{"compound": "LiSr3AsO6", "space_group": "R-3c", "method": "HSE06", "computed energy gap [eV]": 4.76}
{"compound": "RbGaF4", "space_group": "I-4m2", "system": "(100) facet, 11.1 Å thick", "method": "HSE06@PBE", "computed energy gap [eV]": 7.37}
{"compound": "AlGaN2", "space_group": "P3m1", "system": "(11-20) surface, 9.5 Å film", "method": "HSE06@PBE", "computed energy gap [eV]": 3.49}
{"compound": "zinc-blende BP", "space_group": "F-43m", "system": "(110) surface, 14.4 Å film", "method": "PBEsol", "computed energy gap [eV]": 0.27, "measured": "bulk BP (zincblende, F-43m): band gap 2.1 eV (300 K)"}
{"compound": "AlCu", "space_group": "P4/mmm", "system": "(110) facet, 14.0 Å thick", "method": "PBEsol", "computed energy gap [eV]": 0.00, "measured": "bulk AlCu (C2/m): band gap 0 eV (metallic, no gap)"}
{"compound": "YLu3Ni4Sb4", "space_group": "P-43m", "method": "HSE06", "remark": "doubtful: the run may have ended in a false, metastable or unconverged electronic or spin state", "computed energy gap [eV]": 0.40}
{"compound": "BeZn2S3", "space_group": "P3m1", "system": "(11-20) facet, 7.3 Å thick", "method": "PBEsol", "computed energy gap [eV]": 3.00}
{"compound": "LiGaTe2", "space_group": "R3m", "system": "(11-20) facet, 8.7 Å thick", "method": "PBEsol", "computed energy gap [eV]": 1.05, "measured": "bulk LiGaTe2 (I-42d): band gap 2.41 eV"}
{"compound": "Cu2SO5", "space_group": "C2/m", "method": "revPBE+D3(BJ)", "computed energy gap [eV]": 0.00}
{"compound": "RbAu", "space_group": "Pm-3m", "system": "(110) surface, 14.8 Å film", "method": "TPSS", "computed energy gap [eV]": 0.78}
{"compound": "L10 NiFe", "space_group": "P4/mmm", "system": "(110) surface, 3.5 Å film", "method": "LDA", "computed energy gap [eV]": 0.00}
{"compound": "CuInSSe", "space_group": "P3m1", "method": "WC", "computed energy gap [eV]": 0.00, "measured": "CuInSSe (I-42d): band gap 1.25 eV (powder, diffuse reflectance)"}
{"compound": "HgZn2SeTe2", "space_group": "P3m1", "system": "(11-20) facet, 6.4 Å thick", "method": "PBEsol", "computed energy gap [eV]": 1.40}
{"compound": "MgHfZrO5", "space_group": "Amm2", "method": "r2SCAN", "computed energy gap [eV]": 5.09}
{"compound": "GaAl5", "space_group": "C2/m", "system": "(100) surface, 12.0 Å film", "method": "PBE+rVV10L", "computed energy gap [eV]": 0.00}
{"compound": "Pb2SnSe2Te", "space_group": "Imm2", "system": "(010) facet, 6.2 Å thick", "method": "PBE", "computed energy gap [eV]": 0.92}
{"compound": "chalcopyrite AgGaS2", "space_group": "I-42d", "system": "(110) surface, 18.0 Å film", "method": "r2SCAN", "computed energy gap [eV]": 1.90, "measured": "bulk AgGaS2 (I-42d): band gap 2.7 eV (77 K, photoluminescence excitation)"}
{"compound": "Fe6PtSi", "space_group": "P4/mmm", "method": "PBE", "computed energy gap [eV]": 0.00}
{"compound": "BaYbPBr", "space_group": "R3m", "system": "(11-20) facet, 6.7 Å thick", "method": "HSEsol", "remark": "4f levels left out", "computed energy gap [eV]": 1.28}
{"compound": "HfZrSe4", "space_group": "C2/m", "system": "2D sheet, 1-layer slab", "method": "PBE", "computed energy gap [eV]": 0.38}
{"compound": "Mg3Se2S", "space_group": "Cmc21", "method": "r2SCAN", "computed energy gap [eV]": 3.55}
{"compound": "FeAs2", "space_group": "Pnnm", "system": "(010) facet, 8.8 Å thick", "method": "PBE", "remark": "doubtful", "computed energy gap [eV]": 0.00, "measured": "bulk FeAs2 (Pnnm): band gap 0.22 eV"}
{"compound": "Pb2SnS2Te", "space_group": "I4mm", "method": "mBJ", "computed energy gap [eV]": 1.20}
{"compound": "β-Sn", "space_group": "I41/amd", "method": "r²SCAN+rVV10", "computed energy gap [eV]": 0.00, "measured": "band gap 0 eV (a metal, no gap)"}